rock-salt CaS in Fm-3m, +0.75% biaxial strain in the (001) plane; DFT-LDA; direction-averaged hole mass m_h (harmonic mean) 0.455 mₑ; strain energy per atom 1.278 meV atom⁻¹; average in-plane normal stress (+ tensile, − compressive) 1.236 GPa
CsO in P63/mmc; GGA-PBEsol (remark: doubtful); direction-averaged hole mass m_h (harmonic mean) 1.576 mₑ
tetragonal GeS2 in I-42d; GGA-PBEsol; direction-averaged hole mass m_h (harmonic mean) 0.579 mₑ
zinc blende BeTe; GGA-PBEsol; direction-averaged hole mass m_h (harmonic mean) 0.277 mₑ; Hill shear modulus 41.32 GPa; Hill-averaged Young's modulus 101.2 GPa; stiffness matrix element C11 101.6 GPa; stiffness matrix element C12 40.84 GPa [measured: BeTe (F-43m): C11 89 GPa (film, Raman frequencies of folded acoustic phonons)]
B3N2P in I-4m2; optB88-vdW (remark: doubtful); direction-averaged hole mass m_h (harmonic mean) 0.305 mₑ
MgZnSe2 in P3m1; GLLB-SC; direction-averaged hole mass m_h (harmonic mean) 0.422 mₑ
NaInO2 in R-3m, -2.25% uniaxial strain parallel to [0001]; GLLB-SC (remark: doubtful); direction-averaged hole mass m_h (harmonic mean) 1.821 mₑ
fluorite CaF2, at p = 8 GPa; PBE+D3(BJ); direction-averaged hole mass m_h (harmonic mean) 1.832 mₑ
AlBN2 in R3m; GLLB-SC (remark: doubtful); direction-averaged hole mass m_h (harmonic mean) 0.913 mₑ
AlB2N2P in I-4m2, -3.6% uniaxial strain along [100]; rev-vdW-DF2; direction-averaged hole mass m_h (harmonic mean) 0.366 mₑ; strain energy per atom 17.31 meV atom⁻¹; axial stress under uniaxial loading (tensile positive) -16.70 GPa
2H-SiGe, under biaxial strain of -1.6% in the (0001) plane; GFN1-xTB (tight binding); direction-averaged hole mass m_h (harmonic mean) 0.278 mₑ; strain energy per atom 6.365 meV atom⁻¹; average in-plane normal stress (+ tensile, − compressive) -2.821 GPa
GaYN2 in P-4m2; WC; direction-averaged hole mass m_h (harmonic mean) 1.365 mₑ